DFT results

stannic selenide (SnSe2) (space group R-3m, rhombohedral) (+3% uniaxial strain along [11-20]) was studied in HSE06+D3, where its calculated minimum direct band gap equals 1.268 eV, its energy difference ΔE with respect to the unstrained lattice equals 6.693 meV atom⁻¹ and its stress along the uniaxial loading direction (positive for tension) equals 2.558 GPa. Experiment gives unstrained SnSe2 (CdI2 type, P-3m1) a smallest direct gap of 1.62 eV (single crystal, 300 K, forbidden direct transitions, optical absorption edge).

YAuCu4 (space group F-43m) was studied in MACE-MPA-0 (machine-learned potential), where its volume per atom equals 15.3 Å³ per atom.

Within GGA-PBEsol, SnCd3SeTe3 (space group Amm2, orthorhombic) (+4.5% shear strain between [100] and [010]) is found to have a N(E) within ~0.2 eV of EF of 0.125 states/eV per atom, an energy difference ΔE with respect to the unstrained lattice of 2.013 meV atom⁻¹ and a τ_shear of 0.451 GPa.

Within GGA-PBEsol, silicon(IV) oxide (SiO2) (space group Cc, monoclinic) (+1.5% biaxial strain in the (001) plane) is found to have an energy difference ΔE with respect to the unstrained lattice of 0.800 meV atom⁻¹ and an average of the two in-plane principal stresses (tension taken as positive) of 0.843 GPa.

Within GGA-PBEsol, vacancy-ordered double perovskite cesium hexaiodotellurate(IV) is found to have a formation energy per atom of -1.04 eV per atom.

In2Ge2O5 (space group P-3m1, trigonal) was studied in r2SCAN+rVV10, where its calculated band-gap energy equals 0.45 eV.

Within r²SCAN, CdHg5S5Se (space group P3m1) is found to have a bulk elastic modulus of 57 GPa.

BaLiZnAl (space group R3m, rhombohedral) was studied in r²SCAN, where its volume per atom equals 26.2 Å³ per atom.

MgSn2Br6 (space group C2/m, monoclinic) was studied in HSE (remark: doubtful: it includes the strain energy of another functional's geometry), where its formation energy per atom equals -1.12 eV per atom.

Within HSE, rock-salt ScSe (space group Fm-3m) (-3% biaxial strain in the (111) plane) is found to have a volume per atom of 19.7 Å³ per atom. When unstrained ScSe (Fm-3m) is measured, the volume is 20.09 Å³/atom (diffraction).

Within HSE06+D3, tungsten sulfide selenide (WSeS) (space group Imm2, orthorhombic) is found to have a calculated band-gap energy of 1.56 eV. Experimentally, WSeS (P3m1) has an optical gap of 1.84 eV (film, 1 layer, photoluminescence band centre).

Within PBEsol+DMFT, NiPt3Se4 (space group Fmmm, orthorhombic) (on the lattice of NiPt3S4) is found to have a calculated band-gap energy of 0.00 eV.

Within GGA-PBEsol, CoNi3Al4 (space group Pmmm, orthorhombic) (+2% biaxial strain in the (100) plane, other dimensions held) is found to have a N(E) within ~0.2 eV of EF of 0.502 states/eV per atom, an energy difference ΔE with respect to the unstrained lattice of 9.613 meV atom⁻¹ and an average of the two in-plane principal stresses (tension taken as positive) of 6.833 GPa.

Ba3Sr3Zn2CdGe3 (space group Imm2) was studied in PET-OMAD-S (machine-learned potential), where its formation energy per atom equals -0.38 eV per atom.

Within GGA-PBEsol, CeMg2Si2-type BaPd2As2 (at 3 GPa) is found to have a N(E) within ~0.2 eV of EF of 0.400 states/eV per atom and a ΔH relative to I4/mmm of 9.35 meV atom⁻¹.

Within LDA, B2 NiHf is found to have a N(E) within ~0.2 eV of EF of 0.892 states/eV per atom and a mean carrier speed at the Fermi energy of 4.887 10⁵ m/s.